r²SCAN, against HSE06's band edges gives nitrogen substituting for oxygen (N(O)) in orthorhombic BaSiO3 a defect's deepest level, from the nearer band edge of 2.35 eV, a peak of the defect's emission of 2.81 eV and a defect's classical barrier to capture of 1.61 eV.

hybrid DFT (HSE06) predicts that GaSnTaO6 (space group P42nm) has a magnetic moment of 0.00 μB/atom.

DFT (r2SCAN) predicts that orthorhombic Rb2CuI3 (space group Pnma) has a density of 4.24 g/cm³, an energy above competing phases of 14 meV/atom and a cohesive energy of 2.74 eV/atom.

hybrid DFT (HSE06) gives Tl3InTiGeO10 (space group Pm) a magnetic moment of 0.00 μB/atom.

hybrid DFT (HSE06) predicts that orthorhombic BaYCuTe3 (space group Cmcm) has a computed band gap of 1.16 eV.

hybrid DFT (HSE06) predicts that orthorhombic Ga4SbAsP2 (space group Pmn21) has a computed least direct gap of 1.37 eV and a computed band gap with spin-orbit coupling of 1.30 eV.

r²SCAN+rVV10 gives rhombohedral AgAlS2 (space group R-3m) a bulk modulus of 81 GPa.

DFT (r2SCAN) gives a (100) slab of cubic CdIn2Se2S2 (space group F-43m) (remark: may be polar) a surface energy of 0.50 J/m2.

DFT (r2SCAN) gives orthorhombic Ba4Al6O12(O2) (space group Cmc21) a depth of the self-trapped hole's level of 2.88 eV, a hole self-trapping energy of 1.49 eV and a depth of the level of a hole self-trapped on O of 2.88 eV.

DFT (r2SCAN) predicts that a neutral gallium monovacancy (V(Ga)) in rhombohedral Li4GaAl3O8 (space group R-3m) has a change of the net moment by a vacancy of 3 μB.

DFT (PBEsol) gives the (10-10) surface of Ta6CN2 (space group P-31m) a work function of 3.91 eV.

DFT (r2SCAN) gives LiNbO3-type MgTiO3 a formation energy of -3.22 eV/atom. Experiment gives MgTiO3 (R-3) a formation enthalpy of -1570 kJ/mol (298 K, Kubaschewski's thermochemical tables).

DFT (r2SCAN) predicts that a neutral silicon monovacancy (V(Si)) in tetragonal Si39C41 (space group I-4m2) (Si-rich growth conditions) has a formation energy of 6.12 eV.

r²SCAN+rVV10 gives Ga2Sb4O9 (space group P-421c) a volume of 13.3 Å³/atom.

DD-r²SCANH with spin-orbit coupling gives tetragonal SrCaBe4Al4N8 (space group P4/m) an excess of the least direct gap over the band gap by DD-r2SCANH of 0.11 eV.

hybrid DFT (HSE06) predicts that black dioptase (CuSiO3) (space group R-3) has a computed least direct gap of 4.31 eV. Experimentally, it has a band gap of 3.52 eV (dehydrated dioptase, powder, 300 K, UV-VIS reflectance).

DFT (r2SCAN) gives L12 Ni3Si a magnetic moment of 0.00 μB/atom.

hybrid DFT (HSE06) predicts that monoclinic Sr2PaN3 (space group C2/m) has a computed band gap of 2.36 eV.

DFT (r2SCAN) gives cubic CoCuGa2 (space group Fm-3m) a computed band gap of 0.00 eV.

r²SCAN+rVV10 gives trigonal InNbMoO7 (space group P-3) a shear modulus of 35 GPa and a Young's modulus of 90 GPa.

r²SCAN+rVV10 gives the (01-12) surface of Pt8Cu3Ag5 (space group R-3m) a surface energy of 1.71 J/m2.

r²SCAN+rVV10 gives tetragonal HgGa2Se2S2 (space group P-4m2) a volume of 24.5 Å³/atom.

r²SCAN+rVV10 predicts that tetragonal Zr2O3Se (space group P4/nmm) has a shear modulus of 62 GPa and a Young's modulus of 150 GPa.

r²SCAN+rVV10 predicts that monoclinic NiP2 has a shear modulus of 77 GPa and a Young's modulus of 192 GPa.

DFT (r2SCAN) predicts that a (211) slab of cubic Ca3SbO (space group Pm-3m) has a work function of 2.82 eV.

DFT (r2SCAN) predicts that triclinic CsRb3InHf2ZrSbO12 (space group P1) has a computed least direct gap of 3.10 eV.

the study of doping limits (r²SCAN+rVV10, against HSE06's band edges) gives WMoTeSe3 (space group Cm) a n-type doping limit below the conduction-band bottom of -1.03 eV.

hybrid DFT (HSE06) predicts that orthorhombic HfZrO4 (space group Cmmm) has a computed band gap of 5.30 eV.

DFT (r2SCAN) gives monoclinic Co4Al5Si (space group C2/m) a volume of 12.9 Å³/atom.

r²SCAN+rVV10 gives tetragonal UOTe (space group P4/nmm) a magnetic moment of 0.68 μB/atom.

DFT (r2SCAN) gives orthorhombic LuY4Co4Al3 (space group Cmcm) a largest atomic moment of 1.50 μB, a magnetisation of 0.00 T, a size of the spin polarisation at Fermi level of 0.00 % and a lead of parallel spins over the best other order of -22 meV per magnetic atom.

DFT (r2SCAN) gives Co4Si3B (space group R3) a shear modulus of 121 GPa and a Young's modulus of 311 GPa.